DFT results

Cd<sub>5</sub>B<sub>3</sub>O<sub>9</sub>Cl (Cm, no. 8) | r²SCAN | elastic constant (C11): 180 GPa | elastic constant (C12): 77.3 GPa | elastic constant (C13): 103 GPa | elastic constant (C22): 139 GPa | elastic constant (C23): 89.3 GPa | elastic constant (C33): 149 GPa
Sc<sub>6</sub>GeP<sub>2</sub>Se<sub>3</sub> (C2/m, no. 12) | r²SCAN | elastic constant (C46): -7.2 GPa
ZnRhTi<sub>4</sub> (P4/mmm, no. 123) | r²SCAN | field gradient Vzz (Rh): -2.12 ×10²¹ V/m² | field gradient's asymmetry (Rh): 0.00 | field gradient Vzz (Zn): -1.54 ×10²¹ V/m² | field gradient's asymmetry (Zn): 0.00 | quadrupole coupling size (Zn): 4.53 MHz | highest NQR line (Zn): 1.36 MHz
V<sub>2</sub>NaK<sub>3</sub>O<sub>7</sub> (C2/m, no. 12) | r²SCAN | nearest neighbours (V–O): 1.68 Å | nearest neighbours (Na–O): 2.32 Å | nearest neighbours (K–O): 2.64 Å
Na3HoCl6 (#14) | r2SCAN+rVV10 | bulk modulus: 25 GPa
CuNi<sub>5</sub>Mg<sub>6</sub> (Cmmm, no. 65) | r²SCAN | formation energy: -0.08 eV per atom
VNbTaO<sub>6</sub> (P-31c, no. 163) | r2SCAN+U | mean spins with what they induce (V): 3 μB
Hf<sub>5</sub>Sc (Cm, no. 8) | r²SCAN | states at the Fermi level: 0.64 per eV per atom
Zn<sub>6</sub>CuPd (C2/m, no. 12) | r²SCAN | interband ε2 (3 eV): 13 | interband ε2 (5 eV): 5.4
europium dicarbide (I4/mmm, no. 139) | r²SCAN | net magnetic moment: 0.00 μB per atom [expt.: saturation moment per atom 2.333 μB (magnetization)]
Cu<sub>2</sub>TlCs<sub>2</sub>F<sub>7</sub> (I4/mmm, no. 139) | HSE06 | theoretical band gap: 2.94 eV
SrCuIn2 (Cmcm) | r²SCAN | interband ε2 (3 eV): 14 | interband ε2 (5 eV): 4.3
PdPt3Se8 (R-3m) | r2SCAN+rVV10 | permittivity at 633 nm (ε1): 13 | permittivity at 633 nm (ε2): 18
Na2Cd(SO4)2·2H2O (P21/c) | r²SCAN | elastic constant (C11): 71.8 GPa | elastic constant (C12): 32.2 GPa | elastic constant (C13): 40.3 GPa | elastic constant (C22): 58.9 GPa | elastic constant (C23): 25.0 GPa | elastic constant (C33): 63.0 GPa
Au(SeH)Se (C2/m) | r2SCAN+rVV10 | interband onset: 1.04 eV | sunlight absorbed by an opaque piece: 61 % | daylight through a 10 nm film: 32 % | width of hyperbolic range: 0.00 eV | mean interband ε2 from 800 to 2500 nm: 2.6
TlI<sub>2</sub>Br<sub>6</sub> (C2/c, no. 15) | r2SCAN+rVV10 | band centre from the Fermi level (filled shells, Br 4p): -1.95 eV
In<sub>4</sub>HfMg<sub>3</sub> (I4/mmm, no. 139) | r²SCAN | bulk modulus: 61 GPa
GaY<sub>2</sub>LaC (P4/mmm, no. 123) | r²SCAN | electrons per atom (filled shells, La 5d): 2.1 | electrons per atom (filled shells, La 4f): 0.2 | band centre from the Fermi level (filled shells, La 4f): -1.29 eV | electrons per atom (filled shells, Y 4d): 1.8 | electrons per atom (filled shells, Ga 4s): 1.3 | band centre from the Fermi level (filled shells, Ga 4s): -5.42 eV
VGa<sub>4</sub>LiO<sub>8</sub> (C2/m, no. 12) | r2SCAN+U | electron density of states mass: 0.47 m_e | effective density of conduction states at 300 K: 8.1e+18 per cm³ | distance to the next conduction band of its spin: 0.29 eV | hole mass: 24 m_e | hole density of states mass: 12 m_e | effective density of valence states at 300 K: 1.1e+21 per cm³
K<sub>7</sub>NbS<sub>6</sub>O<sub>24</sub> (R-3, no. 148) | r2SCAN+SOC | r2SCAN gap with the coupling: 3.37 eV
IrRhBaAs<sub>2</sub> (I-4m2, no. 119) | r²SCAN | shear modulus: 46.3 GPa | Young's modulus: 119 GPa | Poisson ratio: 0.28 | density: 9.02 g/cm³ | hydrostatic bulk modulus: 86.9 GPa | universal anisotropy index: 0.79
zinc phosphorus trisulfide (C2/m, no. 12) | GW (G0W0@r2SCAN) | theoretical band gap: 3.49 eV [expt.: band gap 3.5 eV]
V2CoAl (I4/mmm) | r²SCAN | elastic constant (C11): 296 GPa | elastic constant (C12): 117 GPa | elastic constant (C13): 133 GPa | elastic constant (C33): 270 GPa | elastic constant (C44): 141 GPa | elastic constant (C66): 88.5 GPa
NiBa<sub>2</sub>As<sub>2</sub> (C2/m, no. 12) | r2SCAN+rVV10 | nearest neighbours (Ni–As): 2.32 Å | nearest neighbours (Ba–As): 3.32 Å